Computed values

Q: What does PET-OMat-S (machine-learned potential) give for NiAg4Al5 (P3m1) (-3% biaxial strain in the (0001) plane)?
A: The cell volume per atom is 15.6 A^3/atom.

Task: estimate the LDA result for β-indium monoselenide (P63/mmc).
Answer: cell volume per atom 27.8 A^3/atom

Task: estimate the MACE-MPA-0 (machine-learned potential) result for Ni6IrCo (P4/mmm).
Answer: minimum optical phonon frequency ω_min at the Γ point (imaginary modes negative) 113.8 cm^-1

Q: What does HSE06 give for Hf2ZrTiN4 (Pmmm)?
A: The heat of formation is -1.78 eV/atom.

Q: What does rev-vdW-DF2 give for AlB3N4 (Cm)?
A: The calculated E_g is 2.57 eV.

Task: estimate the HSE06 result for NaSbSeTe (R3m) (remark: doubtful).
Answer: directionally averaged hole effective mass (harmonic mean) 0.522 m0

Q: What does r2SCAN give for NaCl-type plutonium monobismuthide?
A: The heat of formation is -0.79 eV/atom.
When it is measured, the formation enthalpy is -117 kJ/mol (298 K).

Task: estimate the LDA result for a freestanding sheet of WTiSeS3 (remark: doubtful).
Answer: electron work function 6.04 eV

Q: What does WC give for Ba2Au2Zn (C2/m)?
A: The N(E) within ~0.2 eV of E_F is 0.637 states/eV per atom.

Task: estimate the WC result for HfZr2TiO8 (C222) (+3% biaxial strain in the (010) plane, other dimensions held).
Answer: calculated E_g 2.77 eV

Q: What does MS1 give for BaAg2SnSe4 (I-42m)?
A: The calculated E_g is 0.00 eV.
Experiment gives BaAg2SnSe4 (I222) a band gap of 1.42 eV (298 K, diffuse reflectance).

Q: What does r2SCAN give for Hf2IrPtCu2Al2 (P-4m2)?
A: The density ρ is 12.49 g/cm^3, the ⟨d_NN⟩ is 2.706 Å, the a-axis lattice constant is 4.435 Å, the lattice parameter c is 6.255 Å and the mean distance between the hafnium site and the 8 closest atoms is 2.714 Å.

Q: What does r2SCAN give for Pd3Ag2Bi (Cmmm) (on the lattice of Pd3Ag2Sn)?
A: The N(E) within ~0.2 eV of E_F is 0.438 states/eV per atom.

Q: What does HSE06 give for KBaP (F-43m)?
A: The Voigt-Reuss-Hill Poisson ratio ν_VRH is 0.287, the speed of sound (longitudinal, polycrystalline) is 3.742 km/s, the polycrystalline transverse sound velocity is 2.046 km/s and the Θ_D (elastic) is 203.8 K.

Task: estimate the LDA result for SbGaSeTe2 (R3m) (at 2 GPa).
Answer: N(E) within ~0.2 eV of E_F 0.229 states/eV per atom

Q: What does OFR2 give for NiGaF6 (R-3) (spins ferromagnetic)?
A: The N(E) within ~0.4 eV of E_F is 0.327 states/eV per atom, the spin polarization P close to the Fermi level is 95.31 % and the highest spin magnetic moment among all atomic sites is 0.856 Bohr magnetons.

Task: estimate the MACE-MPA-0+D3(BJ) (machine-learned potential) result for CsRbLi2SiO4 (P-1).
Answer: cell volume per atom 15.0 A^3/atom

Q: What does GW (G0W0 from r2SCAN) give for lead tetrafluoride (C2/c)?
A: The calculated E_g is 3.18 eV.

Task: estimate the PBEsol result for Ta2Cr3Fe (R-3m).
Answer: N(E) within ~0.2 eV of E_F 1.401 states/eV per atom, spin polarization P close to the Fermi level 15.78 % and highest spin magnetic moment among all atomic sites 0.833 Bohr magnetons

Q: What does HSE06 give for Al5P2AsSb2 (Imm2) (at 6 GPa)?
A: The distance from antimony to the furthest atom in its first coordination sphere is 2.556 Å and the volume change is -6.942 %.

Q: What does HSE06 give for Sc4AuAg2In (R-3m)?
A: The calculated E_g is 0.00 eV.

Q: What does HSE06 give for CuAgC4N6 (Amm2) (+2% biaxial strain in the (001) plane)?
A: The calculated minimum direct band gap is 3.829 eV.

Q: What does rVV10 give for CSe2 (R-3c) (at 1 GPa)?
A: The cell volume per atom is 26.0 A^3/atom.

Task: estimate the SCAN result for magnesium antimonate (P-421m) (remark: doubtful).
Answer: directionally averaged hole effective mass (harmonic mean) 5.838 m0

Q: What does PBEsol give for Sn4SiC3 (R3m)?
A: The cell volume per atom is 17.1 A^3/atom.

Q: What does LDA give for Lu4SbSe3 (I4/mmm)?
A: The calculated E_g is 0.00 eV.

Task: estimate the r2SCAN result for TiAlO3 (Pnma) (+1.5% uniaxial strain along [010]).
Answer: distance from titanium to the furthest atom in its first coordination sphere 2.265 Å and average strain perpendicular to the loading direction -0.397 %

Q: What does BEEF-vdW give for HfTa4MoSi4 (P4/m)?
A: The cell volume per atom is 15.9 A^3/atom.

Q: What does HSE06 give for InAl3STe5 (Cm) (at 1.5 GPa)?
A: The calculated minimum direct band gap is 1.177 eV and the directionally averaged hole effective mass (harmonic mean) is 0.437 m0.

Task: estimate the PET-OMat-S (machine-learned potential) result for FeBi2PbO6 (R3) (R3 order with 29% unlike pairs).
Answer: G_VRH 30.63 GPa, Hill Young's modulus E_H 82.35 GPa, stiffness matrix element C11 163.1 GPa, stiffness matrix element C12 103.1 GPa, stiffness matrix element C13 53.80 GPa and stiffness matrix element C33 98.55 GPa

Task: estimate the PBEsol result for TaFeNi2 (P4/mmm).
Answer: heat of formation -0.27 eV/atom

Q: What does HISS give for NiRuCu3 (Imm2) (+1.12% shear strain between [010] and [100])?
A: The calculated E_g is 0.00 eV.